Simulation summary

lithium aluminum germanide (Li5AlGe2) [P-6m2]
functional: PBE
V/N: 17.2 A^3/atom

barium niobium oxide (Ba3Nb2O8) [R-3]
functional: r²SCAN
V/N: 17.5 A^3/atom
measured: Ba3Nb2O8 (R-3m): volume = 17.29 Å³/atom (diffraction)

rubidium iron iodide (Rb2FeI4) [P21/m]
functional: r²SCAN+rVV10
V/N: 42.3 A^3/atom

intermetallic MnBi2 [I4/mcm]
functional: r²SCAN
V/N: 25.2 A^3/atom

MoSI [P21/m]
functional: r²SCAN
V/N: 27.2 A^3/atom

lithium chromium vanadium oxide (LiCr2VO6) [R3]
functional: PBE
V/N: 9.7 A^3/atom

aluminium vanadate (AlVO4) [I41md]
functional: r²SCAN+rVV10
V/N: 9.2 A^3/atom

Cs2PdBr4 [I4/mmm], no spin
functional: r²SCAN+rVV10
V/N: 40.8 A^3/atom

CrHfF6 [I4/mmm]
functional: r²SCAN+rVV10
V/N: 17.1 A^3/atom

EuPd3 [Pm-3m]
functional: PBE
V/N: 18.3 A^3/atom

Rb2MgSiS4 [I-4]
functional: r²SCAN+rVV10
V/N: 26.6 A^3/atom

Tl2SiCl6 [P-3m1]
functional: r²SCAN+rVV10
V/N: 24.7 A^3/atom

tetraarsenic tetrasulfide (As4S4) [C2/c]
functional: r²SCAN+D4
V/N: 25.4 A^3/atom
measured: volume = 25.07 Å³/atom (diffraction)

AgBr [P-3m1], no spin
functional: HSE06
V/N: 29.0 A^3/atom
measured: AgBr (Fm-3m): volume = 24.04 Å³/atom (diffraction)

CeBi3O4Br4 [Pmm2]
functional: r²SCAN+rVV10
V/N: 21.0 A^3/atom

KTcP [P4/nmm]
functional: r²SCAN+rVV10
V/N: 26.9 A^3/atom

calcium iridium gallium germanide (CaIr3GaGe) [P-6m2]
functional: r²SCAN
V/N: 17.2 A^3/atom

intermetallic Hf2Au [I4/mmm]
functional: PBE
V/N: 20.6 A^3/atom
measured: volume = 20.19 Å³/atom (diffraction)

Na3SbS3 [R3m]
functional: PBE
V/N: 28.3 A^3/atom

Cs2Si2S5 [P21/m]
functional: HSEsol
V/N: 33.5 A^3/atom

lanthanum magnesium arsenide (LaMg3As3) [R3m]
functional: r²SCAN
V/N: 23.7 A^3/atom

antimony selenobromide (SbSeBr) [Pnma]
functional: HSE06+D3
V/N: 27.1 A^3/atom

MnRuBr6 [P312]
functional: r²SCAN+U+rVV10
V/N: 27.4 A^3/atom

Sr2N [R-3m]
functional: rev-vdW-DF2
V/N: 28.9 A^3/atom